Task: estimate the LDA result for Ta₅Pd₂ [I4/mmm].
Answer: density of electronic states g(E) within roughly 0.2 eV on either side of the Fermi level 0.839 states/eV per atom

Q: What does PBEsol give for TaSb₂ [P4/nmm] (lattice fixed to that of HfSb₂)?
A: The calculated bandgap energy is 0.0 eV.
Experimentally, unstrained TaSb2 (C2/m) has a band gap of 0 eV (a metal, no gap).

Q: What does r²SCAN give for AgCu₂Ga [P6̄m2]?
A: The heat of formation is 0.0 eV/atom.

Task: estimate the HSE06 result for MgHg₂Zn₂S₅ [I4̄m2].
Answer: heat of formation -0.8 eV/atom